Calculated properties

At the HSE06 hybrid DFT level, InPF₆ (R3̄) shows a computed smallest direct band-gap energy Eg,dir of 5.87 eV.

According to HSE06 hybrid DFT, NaNbO3 (R3c) has a computed smallest direct band-gap energy Eg,dir of 4.30 eV. Experiment gives NaNbO3 (Pbcm) a smallest direct gap of 4.45 eV (295 K, spectroscopic ellipsometry).

At the HSE06 hybrid DFT level, α-SnS (Pnma) shows a computed smallest direct band-gap energy Eg,dir of 1.32 eV. In experiments on it, the smallest direct gap is 1.3 eV (orthorhombic, bulk).

According to HSE06 hybrid DFT, 14H-SiC has a computed smallest direct band-gap energy Eg,dir of 3.90 eV. In experiments on SiC (3C, F-43m), the smallest direct gap is 5.8 eV (X5v-X1c critical point transition, assigned with band calculation, reflectivity).

According to HSE06 hybrid DFT, Pb2SeS (R-3m) has a computed smallest direct band-gap energy Eg,dir of 0.82 eV. When PbS0.5Se0.5 (alloy, Fm-3m) is measured, the band gap is 0.33 eV (300 K).

At the HSE06 hybrid DFT level, Sr2O(CN2) (C2/c) shows a computed smallest direct band-gap energy Eg,dir of 4.83 eV.

At the HSE06 hybrid DFT level, Nd2InNbO7 (Imma) (remark: 4f levels left out) shows a computed smallest direct band-gap energy Eg,dir of 4.40 eV and a computed Eg^SOC of 4.29 eV.

According to HSE06 hybrid DFT, LiCuIn₂Te₄ (I4̄) has a computed smallest direct band-gap energy Eg,dir of 1.52 eV.

According to HSE06 hybrid DFT, AgClF (P2₁/c) has a computed smallest direct band-gap energy Eg,dir of 1.97 eV, a density ρ of 3.30 g cm⁻³ and a formation energy ΔEcp relative to the most competing phases of 49 meV atom⁻¹.

According to HSE06 hybrid DFT, Hg2Ge2AsP3 (C2) has a computed smallest direct band-gap energy Eg,dir of 0.49 eV.

At the HSE06 hybrid DFT level, cuspidine-type Gd₄Ga₂O₉ shows a computed smallest direct band-gap energy Eg,dir of 5.23 eV.

According to HSE06 hybrid DFT, wurtz-stannite Li₂CdSnS₄ has a computed smallest direct band-gap energy Eg,dir of 3.10 eV. As measured, it has a band gap of 3.26 eV (orthorhombic).

At the HSE06 hybrid DFT level, In2Ge2O7 (Fd-3m) shows a computed smallest direct band-gap energy Eg,dir of 3.17 eV, a density ρ of 7.05 g cm⁻³ and a formation energy ΔEcp relative to the most competing phases of 30 meV atom⁻¹. Experimentally, In2Ge2O7 (C2/m) has a band gap of 4.43 eV.

At the HSE06 hybrid DFT level, BaGd₂Se₄ (Pnma) shows a computed smallest direct band-gap energy Eg,dir of 2.19 eV.

At the r2SCAN+U level, perovskite MnTiO₃ shows a computed smallest direct band-gap energy Eg,dir of 2.10 eV.

At the HSE06 hybrid DFT level, IO3 (P-1) shows a computed smallest direct band-gap energy Eg,dir of 3.52 eV.

According to HSE06 hybrid DFT, BaY₂MgO₅ (Immm) has a computed smallest direct band-gap energy Eg,dir of 4.49 eV, a computed Eg^SOC of 4.49 eV, a density ρ of 5.66 g cm⁻³ and a formation energy ΔEcp relative to the most competing phases of 28 meV atom⁻¹.

At the HSE06 hybrid DFT level, MgAlCrS₄ (Imma) shows a computed smallest direct band-gap energy Eg,dir of 3.01 eV.

According to HSE06 hybrid DFT, Rb₂Zn₂O₃ (C2/m) has a computed smallest direct band-gap energy Eg,dir of 3.07 eV.

At the HSE06 hybrid DFT level, Ba₂Cu₂ThTe₅ (C2/m) shows a computed smallest direct band-gap energy Eg,dir of 0.89 eV.

At the HSE06 hybrid DFT level, Sr₇HfN₆ (Pbcn) shows a computed smallest direct band-gap energy Eg,dir of 2.04 eV.

At the r2SCAN meta-GGA level, Y₆TeO₁₂ (R3̄) shows a computed smallest direct band-gap energy Eg,dir of 3.85 eV.

According to HSE06 hybrid DFT, Ba₃MgTa₂O₉ (P3̄m1) has a computed smallest direct band-gap energy Eg,dir of 5.05 eV.

According to HSE06 hybrid DFT, Tl₂Te₃ (C2/c) has a computed smallest direct band-gap energy Eg,dir of 1.20 eV, a computed Eg^SOC of 0.86 eV, a density ρ of 7.59 g cm⁻³ and a formation energy ΔEcp relative to the most competing phases of -16 meV atom⁻¹. As measured, it has a band gap of 0.7 eV (single crystal, conductivity and Hall effect). As measured, Tl2Te3 (monoclinic, Cc) has a density of 7.988 g/cm³ (X-ray density, X-ray diffraction).